Simulation summary

compound, symmetry, system, functional, V/N [Å3/atom], expt.
CdGaBr₃, Pnma, -, r2SCAN+rVV10, 28.7, -
AgCu2Ga3O6, C2/m, -, HSE06, 11.3, -
Mo₁₀Ru₁₅Ir₁₄Zn₂₁, C2/m, no spin, r2SCAN, 14.0, -
HfV3OF17, Pc, -, r2SCAN+U+rVV10, 12.5, -
RbYSe₂, R3̄m, -, r2SCAN, 30.7, -
Sm₂Ge₂O₇, Fd3̄m, -, r2SCAN+rVV10, 11.5, -
gamma′-V₂O₅, Pnma, -, r2SCAN+U, 13.8, V2O5 (Pmmn): volume 12.91 Å³/atom (diffraction)
TaSiP, P4/nmm, -, r2SCAN, 15.1, -
CuBeO₂, P4₂/mmc, -, r2SCAN+U, 8.7, -
LiMnSb₃O₁₀, P4₂nm, -, r2SCAN+U, 10.8, -
Al₄SnO₈, C2/m, -, r2SCAN, 10.5, -
Li₆O₂Te, Fmmm, no spin, HSE06, 14.5, -
ZnInAl₂AsSe₄, P1, -, r2SCAN+rVV10, 24.9, -
Na₂Cr₂O₇, P1̄, -, r2SCAN, 13.9, volume 14.51 Å³/atom (diffraction)
SiBCP, Pmm2, -, r2SCAN+rVV10, 11.0, -
rutile PtO2, P42/mnm, -, r2SCAN, 10.9, -
LaAgOS, P4/nmm, -, r2SCAN+rVV10, 18.5, volume 18.53 Å³/atom (diffraction)
LuScC, C2/m, -, r2SCAN, 19.1, -
BaSc₂Se₄, Cmcm, -, r2SCAN+rVV10, 25.6, -
FeAuO3, Pnma, -, r2SCAN+U, 11.6, -
Li₃V₄B₁₀F₂, R3̄m, -, r2SCAN, 8.2, -
Zr₁₅N₁₆, Im3̄m, -, r2SCAN, 12.3, -
Rh6CdIn5, Cmmm, -, r2SCAN, 16.4, -
Cu2NiSn, Pmn21, -, HSE06, 13.6, Cu2NiSn (Fm-3m): volume 13.26 Å³/atom (diffraction)
ZnBeTe₂, Pna2₁, -, r2SCAN, 25.4, -
SrGd₃YSi₃O₁₃, P6₃, -, r2SCAN, 12.8, -
LaCoGe, P4/nmm, -, r2SCAN, 21.0, volume 20.60 Å³/atom (diffraction)
NaSr3SiS3, P-1, -, r2SCAN, 26.9, -
Zr₃MoSi₄O₁₆, Pmm2, -, r2SCAN, 10.8, -
Ag₂MoO₄, Fd3̄m, -, HSEsol, 14.1, "volume 14.45 Å³/atom (298 K, diffraction)"
Nb₂O₂F₃, C2/c, -, r2SCAN+rVV10, 12.7, "volume 12.79 Å³/atom (296 K, diffraction)"
Cs₂NaSb, P6₃/mmc, -, HSE06+D3, 41.7, -